MoWSe2Te2 [P-6m2, no. 187] by vdW-DF-C09 -> atomic volume 22 Å³ per atom
Al2GaN3 [Immm, no. 71], +0.8% strain applied along the [100] axis by GGA-PBEsol -> atomic volume 9 Å³ per atom
GaAlN2 [Pm] by MACE-MPA-0 (machine-learned potential) -> atomic volume 11 Å³ per atom
Al2AsP [P3m1], P3m1 order with 17% unlike pairs by PET-OMat-S (machine-learned potential) -> atomic volume 22 Å³ per atom
NbTaCN [P4/mmm, no. 123], +1.5% strain applied along the [001] axis by r²SCAN -> atomic volume 11 Å³ per atom
HfZrGe2O8 [I-4], -1% uniaxial strain along [110] by MACE-MPA-0 (machine-learned potential) -> atomic volume 11 Å³ per atom
hcp Fe [P63/mmc, no. 194] by LDA -> atomic volume 10 Å³ per atom [expt.: Fe (Im-3m): volume 11.64 Å³/atom (10 K, diffraction)]
cubic Mn3Ga [Fm-3m], +3% uniaxial strain along [110] by MACE-MPA-0 (machine-learned potential) -> atomic volume 13 Å³ per atom
Zr2SrBaO6 [Amm2, no. 38] by GGA-PBE -> atomic volume 15 Å³ per atom
half-Heusler ZnLiP, +1.5% strain applied along the [110] axis by GGA-PBEsol -> atomic volume 15 Å³ per atom [expt.: unstrained ZnLiP (F-43m): volume 16.08 Å³/atom (diffraction)]
Cr2Ti2ZrN5 [R3m, no. 160], +2% strain applied along the [0001] axis by GGA-PBE -> atomic volume 10 Å³ per atom
IrTe2 [Pa-3] by PET-OMat-S (machine-learned potential) -> atomic volume 23 Å³ per atom [expt.: IrTe2 (C2): volume 23.77 Å³/atom (100 K, diffraction)]
Ni9PtCoMn [P4mm, no. 99] by GGA-PBEsol -> atomic volume 11 Å³ per atom
CaK2C2O6 [R-3m, no. 166], -0.5% (0001) biaxial strain by SCAN -> atomic volume 14 Å³ per atom [expt.: unstrained CaK2C2O6 (R-3m): volume 13.76 Å³/atom (diffraction)]
Mo2WTa2 [I4mm, no. 107], -0.75% (001) biaxial strain by GGA-PBE -> atomic volume 16 Å³ per atom
NbO2 [I41/amd] by MACE-MPA-0 (machine-learned potential) -> atomic volume 13 Å³ per atom [expt.: NbO2 (I41/a): volume 11.68 Å³/atom (diffraction)]
Pd2AuAg [C2/m], at 10 GPa by PET-OMat-S (machine-learned potential) -> atomic volume 15 Å³ per atom
Pt4Pd [R-3m], +1.6% biaxial strain in the (0001) plane by EAM (force field) -> atomic volume 15 Å³ per atom
TaTiCSi [R3m, no. 160], under an applied pressure of 3 GPa by SevenNet-l3i5 (machine-learned potential) -> atomic volume 13 Å³ per atom
Ca2YCP [P4/mmm] by GGA-PBEsol -> atomic volume 22 Å³ per atom
YCo2Si2 [I4/mmm, no. 139] by PET-OMAD-S (machine-learned potential) -> atomic volume 14 Å³ per atom
BiAg3 [P-6m2, no. 187] by PET-OMAD-S (machine-learned potential) -> atomic volume 20 Å³ per atom
ordered W0.5Mo0.5Se2 [P-6m2, no. 187], +1% (0001) biaxial strain by PBE+D3(BJ) -> atomic volume 20 Å³ per atom
PtSi [F-43m], at 12 GPa by GGA-PBE -> atomic volume 19 Å³ per atom [expt.: PtSi (Pnma) at ambient pressure: volume 14.95 Å³/atom (diffraction)]